DFT results

formula & symmetry & system & functional & remark & result & experimental value \\
\hline
Ir₅Pt & P4/mmm & - & GGA-PBEsol & without LO-TO splitting & ω_max(Γ) 197 cm⁻¹ & - \\
Hf2ZrTi3N6 & C2/m & -0.8% uniaxial strain along [100] & PET-MAD-S 1.6 (machine-learned potential) & without LO-TO splitting & ω_max(Γ) 555 cm⁻¹ & - \\
Ag₃Au₅ & Amm2 & - & PET-OMAD-S (machine-learned potential) & - & formation energy per atom -0.04 eV per atom & - \\
NbTiGe & I4/mmm & - & GGA-PBEsol & - & basal-plane ρλ 10.73 10⁻¹⁶ Ω m²; ρ × λ parallel to the c axis 31.77 10⁻¹⁶ Ω m²; ν (Hill average) 0.297; vL (polycrystal) 6.104 km/s; vt (polycrystal) 3.282 km/s; θD from elastic constants 433.0 K & - \\
BiGaMg₂O₆ & R3 & - & r²SCAN & - & formation energy per atom -2.03 eV per atom & - \\
AsCa₂Cu₂Sb & P6̄m2 & +1.2% (101̄0) biaxial strain & GGA-PBEsol & - & volume 21.3 Å3/atom & - \\
Mg₅SSe₄ & I4/mmm & - & MACE-MPA-0 (machine-learned potential) & - & VRH shear modulus G 42.85 GPa; Hill Young's modulus EH 104.7 GPa; c11 121.0 GPa; c12 31.57 GPa; c13 35.78 GPa; c33 117.3 GPa & - \\
Pb₃S₄Se₂Sn₃ & P3m1 & +1% axial strain in the [0001] direction & r²SCAN & - & energy difference ΔE with respect to the unstrained lattice 0.384 meV/atom; uniaxial stress σ (positive in tension) 0.420 GPa & - \\
Se₄Sn₂Te₂Ti & C2/m & - & rev-vdW-DF2 & doubtful: it relaxed to a cell whose proportions differ from the given one's by over 8% & density of states within about 0.2 eV of the Fermi energy 0.365 states/eV per atom & - \\
Ba₂MnSe₆Ti & P3̄m1 & +1.5% (0001) biaxial strain & HSE & not the ground state & calculated band gap Eg 0.00 eV & - \\
MoNi2Al & P4/mmm & +4.5% shear strain between [110] and [001] & PET-OMat-S (machine-learned potential) & - & energy difference ΔE with respect to the unstrained lattice 11.35 meV/atom; tangential stress 6.431 GPa & - \\
1T-S₂Ti & P3̄m1 & +2% axial strain in the [112̄0] direction & rVV10 & - & volume 19.7 Å3/atom & unstrained S2Ti (P-3m1): volume 18.96 Å³/atom (diffraction) \\
ZrTiNbAu & P4mm & - & r²SCAN & - & density 9.623 g/cm³; mean nearest-neighbour distance 2.849 Å; a 3.359 Å; c-axis length 6.562 Å; mean Zr-site bond distance (CN = 14) 3.109 Å & - \\
GaIn₃N₅Sc & R3m & -2.25% (0001) biaxial strain & GGA-PBEsol & - & lowest optical phonon frequency at Γ (imaginary shown as negative) 46.44 cm⁻¹ & - \\
Ga₂Te₄Zn & P4̄2m & using the ZnAl₂Te₄ cell parameters & GGA-PBEsol & doubtful & average ε∞ 11.31; static refractive index n(0) averaged over directions 3.364 & - \\
NaO₂Sb & C2/c & - & GGA-PBEsol & doubtful: it relaxed to a cell whose proportions differ from the given one's by over 8% & vt (polycrystal) 2.203 km/s; θD from elastic constants 294.8 K & - \\
AgAlSe2 & P3m1 & -1% biaxial strain in the (0001) plane & OFR2 & - & energy difference ΔE with respect to the unstrained lattice 1.846 meV/atom; half-trace of the in-plane stress tensor (compression negative) -1.332 GPa & - \\
HgMg₃S₄ & P4̄3m & - & GGA-PBEsol & - & volume 23.2 Å3/atom & - \\
Au₂LaSn₂ & I4/mmm & - & GGA-PBEsol & without LO-TO splitting & ω_max(Γ) 202 cm⁻¹ & - \\
C₂N₂VZr₃ & P6̄m2 & - & GGA-PBEsol & without LO-TO splitting & ω_max(Γ) 650 cm⁻¹ & - \\
YScTe & P4/nmm & - & r²SCAN & - & volume 25.1 Å3/atom & - \\
CuNb₃Ru₄ & I4/mmm & -2.4% (001) biaxial strain & r²SCAN & without LO-TO splitting & ω_max(Γ) 275 cm⁻¹ & - \\
NbPt₆Ti & P4/mmm & using the TiNbRu₆ cell parameters & HSE & - & calculated band gap Eg 0.00 eV & - \\
Ag₄S₅Se₃Si₂Zn₂ & P1 & +4.5% axial strain in the [100] direction & r²SCAN & - & energy difference ΔE with respect to the unstrained lattice 11.26 meV/atom; uniaxial stress σ (positive in tension) 3.685 GPa & - \\